First-principles data

DFT (LDA) gives AgScSe₂ (space group P4/mmm) an electronic density of states near the Fermi level (within about 0.2 eV) of 0.341 states/eV per atom.
PBE+D3(BJ) gives NiClI (space group R3m) (at 4 GPa) (remark: without LO-TO splitting) a top zone-centre optical mode of 238 cm⁻¹.
PBE+U predicts that NaBaV₂F₁₁ (space group I4/m) has a length of lattice vector a of 8.099 Å and a c-axis lattice parameter of 11.32 Å.
SevenNet-l3i5+D3(BJ) (machine-learned potential) gives RbLiClBr (space group R3m) an elastic modulus C44 of 14.13 GPa.
LAK gives SnO₂ (space group P3₂21) (remark: doubtful) an orientationally averaged effective hole mass (harmonic average) of 4.193 m_e.
DFT-PBEsol gives fcc Fe (remark: not the ground state) an electronic density of states near the Fermi level (within about 0.2 eV) of 1.633 states/eV per atom, an average Fermi velocity of 3.661 10⁵ m/s, a spin polarization ratio near the Fermi energy of 2.45 % and a largest local spin magnetic moment μ_spin of 0.859 μ_B. As measured, it has an ordered moment of 0.7 μB (γ (fcc), for Fe, approximate, metastable γ-Fe at low temperature).
PET-OMAD-S (machine-learned potential) gives ordered Hf₀.₅Zr₀.₅C (space group R3̄m) (+2.4% equibiaxial strain in (112̄0)) an average volume per atom of 12.9 Å^3/atom.
RPBE predicts that cubic perovskite PbSnO₃ (space group Pm3̄m) has an effective mass of electrons of 0.19 m_e.
PET-OMat-S (machine-learned potential) gives Hf₄Mo₃C₃N₄ (space group I4mm) a ΔH_f of -0.81 eV per atom.
MEAM (force field) gives Si₇C₃ (space group R3m) (remark: doubtful: it relaxed to a cell whose proportions differ from the given one's by over 8%) a B_0 of 127 GPa.
DFT (LDA) predicts that Mg₃S₂Se (space group P3̄m1) has a lowest optical phonon frequency at Γ (imaginary shown as negative) of 115.3 cm⁻¹ and a one-third of the trace of the high-frequency dielectric tensor of 5.888.
DFT-PBEsol gives AuCuSn₂ (space group P3̄m1) (-1.2% strain applied along the [0001] axis) an average volume per atom of 20.2 Å^3/atom.
Stillinger-Weber (force field) predicts that Cd₄Zn₄STe₇ (space group Cm) (+1% equibiaxial strain in (100)) has an E_strained − E_unstrained of 1.499 meV atom⁻¹ and an avg. in-plane stress (+ = tension) of 0.814 GPa.
GFN1-xTB (tight binding) predicts that TaMo₃Se₈ (space group Imm2) (+1% equibiaxial strain in (010)) has an average volume per atom of 19.8 Å^3/atom.
SevenNet-0 (machine-learned potential) gives Nb4AsP3 (space group C2) (-0.8% biaxial strain in the (001) plane) an E_strained − E_unstrained of 1.789 meV atom⁻¹ and an avg. in-plane stress (+ = tension) of -2.176 GPa.
DFT-PBE gives ScGaAlN₃ (space group P3m1) (under +3.6% shear between [11̄00] and [112̄0]) an average nearest-neighbor distance of 2.100 Å, a shortest Sc–X distance (X in the first shell) of 2.194 Å and a d_max from Sc to its first coordination shell of 2.218 Å.
BLYP predicts that cubic SrHfO₃ (space group Pm3̄m) (at 9 GPa) (remark: doubtful) has an orientationally averaged effective hole mass (harmonic average) of 1.294 m_e.
WC gives ZrOS (space group F4̄3m) an average volume per atom of 15.7 Å^3/atom. Measurements on ZrOS (P213) find a volume of 15.40 Å³/atom (diffraction).
DFT-PBEsol predicts that InGa2As2Sb (space group I-4m2) has an average volume per atom of 26.5 Å^3/atom.
PET-OMAD-S (machine-learned potential) predicts that HfV₃Si₄ (space group Pm) has a lowest optical phonon frequency at Γ (imaginary shown as negative) of 144.9 cm⁻¹.
PBE0@PBE gives YAlInN₃ (space group P3m1) a computed smallest valence-to-conduction band gap at the same k-point of 3.847 eV.
DFT (r2SCAN) gives La₂RuAlO₆ (space group P4/mmm) an electronic density of states near the Fermi level (within about 0.2 eV) of 0.256 states/eV per atom.
LDA (VWN) gives LuGdTe₂ (space group R3̄m) a computed bandgap energy of 0.00 eV.
MACE-MPA-0 (machine-learned potential) gives BaSnS3 (space group P63/mmc) a ΔH_f of -1.04 eV per atom.
WC predicts that ScCu₃In₂O₆ (space group C2/m) (+1.6% (001) biaxial strain, out-of-plane dimension fixed) (remark: doubtful) has an orientationally averaged effective hole mass (harmonic average) of 2.950 m_e.
hybrid DFT (HSE06) predicts that Pb2HfTiO6 (space group P4mm) (+3% biaxial strain in the (001) plane) has a computed bandgap energy of 3.73 eV.
DFT-PBE gives NbSi₄C₅ (space group P3m1) an electronic density of states near the Fermi level (within about 0.2 eV) of 0.318 states/eV per atom.
DFT-PBEsol predicts that In3NPAs (space group Imm2) (+2.25% shear strain between [010] and [001]) has an average nearest-neighbor distance of 2.396 Å, a shortest As–X distance (X in the first shell) of 2.571 Å and a d_max from As to its first coordination shell of 2.586 Å.
PBE0@PBE gives ordered Ge₁.₅Si₁.₅N₄ (space group P6̄) (+3% strain along [0001], no Poisson relaxation) a computed bandgap energy of 5.06 eV.
DFT-PBE gives Ge₂Sn₅C (space group Pm) an electronic density of states near the Fermi level (within about 0.2 eV) of 0.244 states/eV per atom.
GW (G0W0 from PBE) predicts that Janus SnSSe (+1% (0001) biaxial strain, out-of-plane dimension fixed) has a computed smallest valence-to-conduction band gap at the same k-point of 1.598 eV.
DFT (LDA) gives NiP₂O₆ (space group P3̄1m) (remark: not the ground state) an average volume per atom of 8.2 Å^3/atom.